Compound  Space group  Case  Theory  Remark  Result  measured
InScSe<sub>3</sub>  P6<sub>3</sub>/mmc, #194  (11-20) surface, 8.6 Å slab  PBEsol  -  IP 5.26 eV  -
TiBrCl  P4/nmm, #129  (100) surface, 11.5 Å slab  HSEsol  -  electron affinity χ 3.07 eV  -
sinoite (Si<sub>2</sub>N<sub>2</sub>O)  -  (110) surface, 4.7 Å slab  PBE+D3(BJ)  doubtful: it includes the strain energy of another functional's geometry  γ<sub>surf</sub> 2.00 J/m^2  -
GaAl<sub>2</sub>As<sub>3</sub>  C2/m, #12  -  PBEsol  -  density of electronic states g(E) within roughly 0.4 eV on either side of the Fermi level 0.436 states/eV per atom  -
WZ InP  -  (10-10) surface, 14.3 Å slab  HSE06@PBE  -  IP 5.48 eV  InP (F-43m): ionisation energy = 5.7 eV (photoemission threshold)
TiNbSi<sub>2</sub>  Immm, #71  (100) surface, 3.6 Å slab  PW91  -  density of electronic states g(E) within roughly 0.2 eV on either side of the Fermi level 1.159 states/eV per atom  -
RuGeS  Pmn21  (100) surface, 7.4 Å film  PBE  doubtful: the gap is so narrow that the bands may be crossed or inverted  computed bandgap 0.06 eV  -
Co<sub>9</sub>Ag<sub>2</sub>Cu  Pm, #6  -  PBEsol  -  formation energy 0.21 eV/atom  -
TaWMo<sub>2</sub>P<sub>4</sub>  Amm2, #38  V<sub>P</sub><sup>×</sup> (next to 3 Mo, 2 Ta and 1 W), supercell size: 24 atoms  PBEsol  -  mean outward NN displacement Δr around the defect 0.009 Å; largest displacement of a host atom 0.060 Å  -
HgZnS<sub>2</sub>  P3m1, #156  (11-20) surface, 7.9 Å slab  PBEsol  -  computed bandgap 1.54 eV  -
CsCl-type ZrRu  -  -  PET-OMat-S (machine-learned potential)  -  volume per atom 17.5 A^3/atom  volume = 17.16 Å³/atom (diffraction)
MgZnO<sub>2</sub>  P-6m2, #187  Cu<sub>Mg</sub>, 1 in every 8 substituted  PBEsol  -  total magnetic moment per cell 1.001 Bohr magnetons; highest spin magnetic moment among all atomic sites 0.594 Bohr magnetons  -
ThSb2  P4/nmm  (100) surface, 10.9 Å film  r2SCAN  -  mean NN distance 3.115 Å; slab thickness d between the centres of the outermost atoms 8.889 Å; shortest nearest-neighbor distance 3.047 Å  -
BiSbSe<sub>3</sub>  R3m, #160  V<sub>Se</sub><sup>×</sup> (next to 3 Sb), 35-atom cell, chemical potentials of the pure elements  SevenNet-0+D3(BJ) (machine-learned potential)  -  E<sub>form</sub> 1.25 eV  -
FeNi3  Fm-3m  -  PBEsol  doubtful: the cell and its end members may not have kept one structure  ΔH<sub>mix</sub> from the Im-3m end members Fe and Ni -42.12 meV/atom  -
TiO<sub>2</sub>  Pnma, #62  (001) surface, 4.5 Å slab  SevenNet-l3i5 (machine-learned potential)  -  γ<sub>surf</sub> 0.77 J/m^2  TiO2 (rutile, P42/mnm): mean surface energy = 2.2 J/m² (anhydrous surface)
Ag4CuAl5  P-6m2  -  LDA  -  density of electronic states g(E) within roughly 0.4 eV on either side of the Fermi level 0.269 states/eV per atom  -
MgZn2-type ZrRu<sub>2</sub>  -  (10-10) surface, 8.9 Å slab  r2SCAN  -  density of electronic states g(E) within roughly 0.2 eV on either side of the Fermi level 1.325 states/eV per atom  -
δ-TiH2  Fm-3m  Mn substituting for Ti, 1 in 8  PBEsol  -  substitutional energy 1.63 eV  -
VMo<sub>3</sub>N<sub>4</sub>  P-3m1, #164  Mn<sub>V</sub>, 1 in every 4 substituted  r²SCAN+rVV10  doubtful: it includes the strain energy of another functional's geometry  substitutional energy 2.07 eV  -
PtPdSi<sub>2</sub>  P2<sub>1</sub>/m, #11  (001) surface, 6.1 Å slab  PBE  -  workfunction 4.60 eV  -
wurtzite GaAs  -  (11-20) surface, 12.0 Å slab  PBE+D4  doubtful: it includes the strain energy of another functional's geometry  γ<sub>surf</sub> 0.78 J/m^2  GaAs (F-43m): surface energy = 0.76 J/m² ((110) face, fracture surface energy)
La<sub>2</sub>O<sub>3</sub>  C2/m, #12  V<sub>La</sub><sup>×</sup>, O-rich chemical potentials, 30 atoms per supercell, biaxial ε<sub>∥</sub> = -2.4% in (10-10)  PBEsol  doubtful: it includes the strain energy of another functional's geometry  E<sub>form</sub> 3.75 eV  -
Hf<sub>2</sub>TaNbSe<sub>8</sub>  -  2D sheet  PBE  -  mean NN distance 2.631 Å; out-of-plane distance between the outermost atoms 3.263 Å; lattice parameter along the a axis 7.240 Å; unit cell dimension b 12.60 Å; average bond length from Ta to its 6 closest atoms 2.621 Å; average bond length from Nb to its 6 closest atoms 2.635 Å  -
Si<sub>2</sub>C<sub>3</sub>  I-4m2, #119  He<sub>i</sub><sup>×</sup>, C-rich limit, 50-atom supercell  PBEsol  -  E<sub>form</sub> 3.11 eV  -
SiGe<sub>2</sub>N<sub>4</sub>  P2<sub>1</sub>/m, #11  V<sub>Ge</sub><sup>×</sup> (site 2 of 2), 28-atom cell, chemical potentials of the pure elements  SevenNet-l3i5 (machine-learned potential)  -  E<sub>form</sub> 8.98 eV  -
Sn<sub>2</sub>CGe  P-4m2, #115  -  PBE  -  density of electronic states g(E) within roughly 0.4 eV on either side of the Fermi level 0.209 states/eV per atom  -
Sc2GaN3  P-3m1  (10-10) surface, 8.2 Å film  PBE  -  electron affinity χ 3.44 eV  -
TlBiTe<sub>2</sub>  R-3m, #166  -  PET-OMat-S (machine-learned potential)  -  volume per atom 36.6 A^3/atom  -
InGa<sub>3</sub>N<sub>4</sub>  Pm, #6  V<sub>N</sub><sup>×</sup> (site 4 of 4), supercell size: 32 atoms  PBE  -  computed maximum gap around the Fermi energy 1.830 eV; computed HOMO-LUMO gap 0.000 eV  In0.25Ga0.75N (alloy, wurtzite, P63mc): band gap = 2.71 eV (film, spectroscopic ellipsometry)
Ga<sub>3</sub>Se<sub>2</sub>S  -  2D sheet  SCAN  -  electron affinity χ 3.83 eV  -
In<sub>5</sub>GaAsP<sub>2</sub>Sb<sub>3</sub>  Pm, #6  -  PET-MAD-S 1.6 (machine-learned potential)  -  incompressibility 52 GPa  -